Computed values

According to PET-MAD-S 1.6 (machine-learned potential), Al$_2$GaP$_2$As [I$\bar{4}$m2] has a modulus of rigidity (Hill average) of 45.48 GPa, a VRH-averaged elastic modulus E of 113.3 GPa, an elastic tensor component C$_{11}$ of 143.8 GPa, an elastic tensor component C$_{12}$ of 24.67 GPa, an elastic tensor component C$_{13}$ of 53.96 GPa and an elastic tensor component C$_{33}$ of 115.2 GPa.
According to DFT (PBEsol), alpha-AlH$_3$ (at 6 GPa) has a modulus of rigidity (Hill average) of 59.82 GPa, a VRH-averaged elastic modulus E of 137.7 GPa, an elastic tensor component C$_{11}$ of 133.9 GPa, an elastic tensor component C$_{12}$ of 12.41 GPa and an elastic tensor component C$_{13}$ of 37.11 GPa.
At the PET-OMat-S (machine-learned potential) level, Ti$_3$CN [R3m] (remark: doubtful: the cell is unstable against strain in DFT) shows a modulus of rigidity (Hill average) of 79.49 GPa, a VRH-averaged elastic modulus E of 206.3 GPa, an elastic tensor component C$_{11}$ of 370.8 GPa, an elastic tensor component C$_{12}$ of 84.69 GPa, an elastic tensor component C$_{13}$ of 77.81 GPa and an elastic tensor component C$_{33}$ of 310.4 GPa.
At the DFT (PBEsol) level, antiperovskite Ca$_3$NSb shows a modulus of rigidity (Hill average) of 53.50 GPa, a VRH-averaged elastic modulus E of 125.0 GPa, an elastic tensor component C$_{11}$ of 135.6 GPa, an elastic tensor component C$_{12}$ of 26.40 GPa and an elastic tensor component C$_{44}$ of 52.79 GPa.
At the DFT (LDA) level, LaSn$_2$Pb [P4/mmm] shows a modulus of rigidity (Hill average) of 31.25 GPa, a VRH-averaged elastic modulus E of 80.89 GPa, a maximum zone-centre vibrational frequency of the computational cell of 144.1 cm^-1, an alloy formation enthalpy from the Pm$\bar{3}$m parent compounds LaPb$_3$ and LaSn$_3$ of 6.288 meV per atom, a VRH Poisson's ratio of 0.294 and a longitudinal sound velocity v$_l$ (polycrystalline) of 3.432 km/s.
According to DFT (PBEsol), HfSiC$_2$ [P3m1] (+1.6% biaxial strain in the (0001) plane) has a modulus of rigidity (Hill average) of 62.76 GPa, a VRH-averaged elastic modulus E of 166.4 GPa, an elastic tensor component C$_{11}$ of 266.6 GPa, an elastic tensor component C$_{12}$ of 101.7 GPa and an elastic tensor component C$_{13}$ of 124.7 GPa.
At the MACE-MPA-0 (machine-learned potential) level, AlNbCO [P3m1] shows a modulus of rigidity (Hill average) of 28.76 GPa, a VRH-averaged elastic modulus E of 81.35 GPa, an elastic tensor component C$_{11}$ of 187.0 GPa, an elastic tensor component C$_{12}$ of 117.1 GPa, an elastic tensor component C$_{13}$ of 135.4 GPa and an elastic tensor component C$_{33}$ of 337.9 GPa.
At the DFT (PBEsol) level, Zn$_2$SeTe [P$\bar{4}$m2] shows a modulus of rigidity (Hill average) of 25.69 GPa, a VRH-averaged elastic modulus E of 66.96 GPa, an elastic tensor component C$_{11}$ of 98.25 GPa, an elastic tensor component C$_{12}$ of 27.36 GPa and an elastic tensor component C$_{13}$ of 45.72 GPa.
According to DFT (PBEsol), rock salt NaH has a modulus of rigidity (Hill average) of 20.41 GPa, a VRH-averaged elastic modulus E of 47.75 GPa, an elastic tensor component C$_{11}$ of 47.54 GPa, an elastic tensor component C$_{12}$ of 12.40 GPa, an elastic tensor component C$_{44}$ of 22.56 GPa and a VRH Poisson's ratio of 0.170.
At the PET-OMAD-S (machine-learned potential) level, diamond cubic Si [Fd-3m] (at 6 GPa) shows a modulus of rigidity (Hill average) of 51.15 GPa, a VRH-averaged elastic modulus E of 133.3 GPa, an elastic tensor component C$_{11}$ of 161.2 GPa, an elastic tensor component C$_{12}$ of 88.35 GPa, an elastic tensor component C$_{44}$ of 64.20 GPa and a VRH Poisson's ratio of 0.303. In the lab, Si (Fd-3m) shows a shear modulus of 66.6 GPa (isotropic aggregate from single-crystal data). In the lab, Si (Fd-3m) at ambient pressure shows a Young's modulus of 160 GPa (roughly), a C11 of 167.4 GPa (single crystal, 298 K), a C12 of 63.5 GPa (single crystal, Debye-Sears effect), a C44 of 79.51 GPa (298 K) and a Poisson's ratio of 0.27 (298 K).
According to DFT (PBE), PbCl2 [Fm-3m] has a modulus of rigidity (Hill average) of 11.14 GPa, a VRH-averaged elastic modulus E of 30.40 GPa, an elastic tensor component C$_{11}$ of 66.46 GPa, an elastic tensor component C$_{12}$ of 22.85 GPa and an elastic tensor component C$_{44}$ of 6.85 GPa. In experiments on PbCl2 (orthorhombic, Pnma), the shear modulus is 10.24 GPa (single crystal, 298 K, isotropic Hill average from single-crystal elastic constants, Brillouin scattering).
At the PET-OMAD-S (machine-learned potential) level, Y$_3$Ag$_2$Ir [P$\bar{3}$m1] shows a modulus of rigidity (Hill average) of 34.88 GPa, a VRH-averaged elastic modulus E of 92.85 GPa, a maximum zone-centre vibrational frequency of the computational cell of 171.7 cm^-1, an alloy formation enthalpy from the Pm$\bar{3}$m parent compounds YIr and YAg of -38.20 meV per atom, a VRH Poisson's ratio of 0.331 and a longitudinal sound velocity v$_l$ (polycrystalline) of 3.980 km/s.